DFT results

Nb, neutral N interstitial (N(i)), 32-site supercell, all Δμ = 0 relative to the elemental phases | PET-MAD-S 1.6 (machine-learned potential) | formation energy: -2.76 eV
rock-salt PbS | DFT (PBE) | theoretical band gap: 0.49 eV; vs experiment: band gap 0.41 eV (powder, diffuse reflectance)
SrPbZr2O6 (#99) | DFT (PBE) | E_f: -2.89 eV atom⁻¹
CsCl-type LiHg | revTPSS | electronic density of states near the Fermi level (within about 0.4 eV): 0.320 states/eV per atom
wurtzite CdSe | DFT-LDA | E_f: -0.54 eV atom⁻¹; vs experiment: formation enthalpy -141.9 kJ/mol (α, 298.15 K, from vapour pressure at 813-1013 K, Knudsen effusion)
schiavinatoite (BNbO4), (110) surface plane, 4.4 Å slab | HSE06@PBE | theoretical band gap: 4.49 eV
Ga3PAsSb (#156) | PBE+D3(BJ) | electronic density of states near the Fermi level (within about 0.2 eV): 0.025 states/eV per atom
ordered LiCl0.5Br0.5(11-20) slab (#156), 8.0 Å slab | DFT (PBE) | electron affinity: 1.86 eV
delafossite AgInO2 (R-3m), neutral In vacancy, 28-atom cell, from the pure elements | PW91 (remark: doubtful: it includes the strain energy of another functional's geometry) | formation energy: 7.38 eV
InTe, sheet | MS2 | VBM depth below vacuum: 5.59 eV
Ge2STe (Cm), (010) surface, 6.0 Å film | DFT (PBE) | VBM depth below vacuum: 5.01 eV
t-BaSnF4 | rev-vdW-DF2 | E_f: -3.20 eV atom⁻¹
SnCSi6 (#160), Sb substitutional on C (Sb(C)), site fraction 1/4 | DFT-LDA | electronic density of states near the Fermi level (within about 0.4 eV): 0.132 states/eV per atom
Hf2Ti2CN(010) slab (#65), 11.4 Å slab | rev-vdW-DF2 | electronic density of states near the Fermi level (within about 0.2 eV): 0.806 states/eV per atom
ordered Sn0.25Si0.25Ge0.5 (#1), neutral Ge antisite on the Si site (Ge(Si)) (site 3 of 3), 24-atom host supercell | LAK | theoretical largest E_g near the Fermi energy: 0.360 eV | theoretical HOMO-LUMO energy gap ΔE_HL: 0.360 eV
Cs2Te3 (#9), neutral Te monovacancy (V(Te)) (7-fold site), 30-atom cell, Cs-rich growth conditions | rev-vdW-DF2 (remark: doubtful: it includes the strain energy of another functional's geometry) | formation energy: -0.55 eV